DFT results

When In₄PAs₃ (Cm) is calculated with DFT-PBEsol (remark: without LO-TO splitting), the ω_max(Γ) is 298 cm-1. When WC-type niobium nitride ((0001)-plane biaxial strain: +0.75%) is calculated with DFT (LDA) (remark: without LO-TO splitting), the ω_max(Γ) is 554 cm-1. We ran SevenNet-0 (machine-learned potential) on Mo4GaCP2 (P-3m1) (remark: without LO-TO splitting) and found that its ω_max(Γ) is 585 cm-1. When SrO2 (I4/mmm) is calculated with DFT-PBE (remark: without LO-TO splitting), the ω_max(Γ) is 889 cm-1. Measurements on it find a highest zone-centre phonon of 865 cm⁻¹ (powder, Raman). When B2 nickel monoaluminide (Pm-3m) is calculated with MEAM (force field) (remark: without LO-TO splitting), the ω_max(Γ) is 307 cm-1. We ran DFT-PBEsol on cubic cesium lead bromide ([111] axis strained uniaxially by -2.4%) (remark: without LO-TO splitting) and found that its ω_max(Γ) is 94 cm-1. When B₂NP (R3m) is calculated with DFT-PBEsol (remark: without LO-TO splitting), the ω_max(Γ) is 986 cm-1. When AlBNSb (P-6m2) is calculated with rVV10 (remark: without LO-TO splitting), the ω_max(Γ) is 907 cm-1. When a two-dimensional crystal of aluminum nitride (AlN) is calculated with DFT-PBEsol (remark: without LO-TO splitting), the ω_max(Γ) is 869 cm-1. When Ga₄PAsSb₂ (P3m1) is calculated with DFT-PBEsol (remark: without LO-TO splitting), the ω_max(Γ) is 344 cm-1. When AlCa₃N₃ (P4/mmm) is calculated with MACE-MPA-0 (machine-learned potential) (remark: without LO-TO splitting), the ω_max(Γ) is 879 cm-1. When AlGa3SbP3 (R3m) is calculated with GFN1-xTB (tight binding) (remark: without LO-TO splitting), the ω_max(Γ) is 365 cm-1. We ran MACE-MPA-0 (machine-learned potential) on Li2TaOsO6 (R3) (remark: without LO-TO splitting) and found that its ω_max(Γ) is 821 cm-1. We ran DFT-PBE on PbSiC₂ (P3m1) (remark: without LO-TO splitting) and found that its ω_max(Γ) is 775 cm-1. When SnSi₃C₄ (P-43m) (external pressure of 8 GPa) is calculated with DFT-PBEsol (remark: without LO-TO splitting), the ω_max(Γ) is 814 cm-1. We ran DFT (LDA) on In₄P₃Sb (Amm2) (remark: without LO-TO splitting) and found that its ω_max(Γ) is 317 cm-1. When HfFe₂CaO₆ (R32) is calculated with PET-OMat-S (machine-learned potential) (remark: without LO-TO splitting), the ω_max(Γ) is 679 cm-1. When rock salt indium nitride is calculated with PET-OMAD-S (machine-learned potential) (remark: without LO-TO splitting), the ω_max(Γ) is 296 cm-1. In experiments on InN (F-43m), the highest zone-centre phonon is 457 cm⁻¹ (film, Raman scattering). When AlGaP₂ (R3m) (external pressure of 3 GPa) is calculated with DFT-PBEsol (remark: without LO-TO splitting), the ω_max(Γ) is 456 cm-1. We ran SevenNet-0 (machine-learned potential) on PbHfSr₂O₆ (I4/m) (remark: without LO-TO splitting) and found that its ω_max(Γ) is 712 cm-1. When InSbNAs (P3m1) (with the lattice vectors of InGaNAs) is calculated with DFT (r2SCAN) (remark: doubtful; without LO-TO splitting), the ω_max(Γ) is 420 cm-1. When BiAgAsI (R3m) (with the lattice vectors of AgBiPI) is calculated with MACE-MPA-0+D3(BJ) (machine-learned potential) (remark: without LO-TO splitting), the ω_max(Γ) is 157 cm-1. We ran PET-OMat-S (machine-learned potential) on VYO₃ (Pm-3m) (remark: not the ground state; without LO-TO splitting) and found that its ω_max(Γ) is 733 cm-1. We ran DFT-PBE on a sheet of NbSSe (remark: without LO-TO splitting) and found that its ω_max(Γ) is 358 cm-1.